With r2SCAN+rVV10, we obtain for alpha-GeTe (space group R3m) a cell volume per atom of 27.2 Å³ per atom. When GeTe (Fm-3m) is measured, the volume is 27.27 Å³/atom (diffraction).
Calculations on the (221) surface of Nb6NiAl (space group Pm-3) with r²SCAN yield a γ_surf of 2.26 J/m^2.
With r2SCAN+U, we obtain for TiNb2O4 (space group P-1) a magnetization M of 0.10 μ_B/atom.
With r2SCAN+U+rVV10, we obtain for LaVF7 (space group P2_1/c, #14) a formation energy from the elements of -3.67 eV per atom.